Computed values

HSE06@PBE predicts that a 2D slab of GaTe (gallium monotelluride) in R3m, rhombohedral (1 layer thick) has a calculated smallest direct gap of 2.531 eV. Measurements on GaTe (P63/mmc) find a smallest direct gap of 1.45 eV (film, optical transmission).
HSE06@PBE predicts that the (11-20) surface of AlBN2 in R3m (8.5 Å film) has a calculated smallest direct gap of 3.886 eV.
HSE06@PBE predicts that the (0001) surface of A-type Y2O3 in P-3m1 (17.7 Å film) has a calculated smallest direct gap of 5.777 eV. In the lab, bulk Y2O3 (cubic, Ia-3) shows a band gap of 5.6 eV.
r2SCAN+D3(BJ) gives a sheet of PbF4 in I4/mmm (1 layer) a calculated smallest direct gap of 3.661 eV.
DFT-PBEsol predicts that the (110) surface of KNaH2 in P4/mmm (12.8 Å film) has a calculated smallest direct gap of 2.754 eV.
HSE06@PBE predicts that a (0001) film of Si3N4 (about 7 Å thick, with As for the outermost N) has a calculated smallest direct gap of 2.004 eV.
r2SCAN+D4 gives a sheet of gamma-GaSe in R3m (1 layer) a calculated smallest direct gap of 2.628 eV. As measured, GaSe (R3m) has a band gap of 2.3 eV (film, doped, 3 layers, 77 K, Scanning tunnelling spectroscopy).
DFT-HSE06 gives a (010)-oriented surface of ZnTiO3 (zinc metatitanate) in Pna21, orthorhombic (film thickness 5.1 Å) a calculated smallest direct gap of 4.593 eV. In the lab, bulk ZnTiO3 (R-3) shows a band gap of 3.1 eV.
revPBE gives GaAlN2 in P3m1, trigonal a calculated smallest direct gap of 3.070 eV.
DFT-PBE predicts that a (001)-oriented surface of rutile tin(IV) oxide in P42/mnm, tetragonal (film thickness 8.1 Å) has a calculated smallest direct gap of 0.518 eV. When bulk SnO2 (P42/mnm) is measured, the band gap is 3.5 eV (approximate).
HSE06@PBE gives wurtzite aluminium nitride in P63mc, hexagonal a calculated smallest direct gap of 5.467 eV. Experiment gives it a band gap of 6.2 eV (adamantine, 300 K).
HSE06@PBE gives a 2D slab of Sn4Se5S3 in Cm, monoclinic (1 layer thick) a calculated smallest direct gap of 1.492 eV.
HSE06@PBE gives a (100)-oriented surface of HfSnS4 in P21, monoclinic (film thickness 18.6 Å) a calculated smallest direct gap of 1.386 eV.
DFT-PBE predicts that a (11-20)-oriented surface of LuScSbBi in R3m, rhombohedral (film thickness 4.3 Å) has a calculated smallest direct gap of 0.813 eV.
HSEsol predicts that a (11-20)-oriented surface of Zn2SSe in R3m, rhombohedral (film thickness 7.8 Å) has a calculated smallest direct gap of 3.271 eV.
DFT-HSE06 predicts that GeBi2Te4 in R-3m, rhombohedral has a calculated smallest direct gap of 0.887 eV. In the lab, it shows a band gap of 0.2 eV (0 K).
DFT-PBEsol predicts that Ga2AlN3 in Imm2 has a calculated smallest direct gap of 2.442 eV. Measurements on Ga2AlN3 (alloy, P63mc) find a band gap of 4.09 eV (film, photoluminescence peak).
LAK gives Ag2CO3 in P21/m a calculated smallest direct gap of 1.655 eV.
DFT-r2SCAN predicts that the (11-20) surface of CdHgTe2 in R3m (9.4 Å film) has a calculated smallest direct gap of 1.265 eV.
HSE06@PBE predicts that the (11-20) surface of Mg2SSe in R3m (14.2 Å film) has a calculated smallest direct gap of 3.919 eV.
HSE06@PBE gives a (001)-oriented surface of rutile-type zirconium(IV) oxide in P42/mnm, tetragonal (film thickness 4.9 Å) a calculated smallest direct gap of 4.367 eV. When bulk ZrO2 (monoclinic, P21/c) is measured, the smallest direct gap is 5.3 eV (electron energy loss spectroscopy).
HSEsol predicts that a (110)-oriented surface of HgTe (mercury(II) telluride) in F-43m, cubic (film thickness 13.8 Å) has a calculated smallest direct gap of 0.819 eV. In the lab, bulk HgTe (F-43m) shows a band gap of 0 eV (a semimetal, at an unstated temperature).
HSEsol gives a (010)-oriented surface of Sn2Si3CGe4 in Cm, monoclinic (film thickness 3.9 Å) a calculated smallest direct gap of 1.217 eV.
HSE06@PBE predicts that alpha-anhydrous magnesium chloride has a calculated smallest direct gap of 6.962 eV. As measured, MgCl2 (R-3m) has a band gap of 9.2 eV.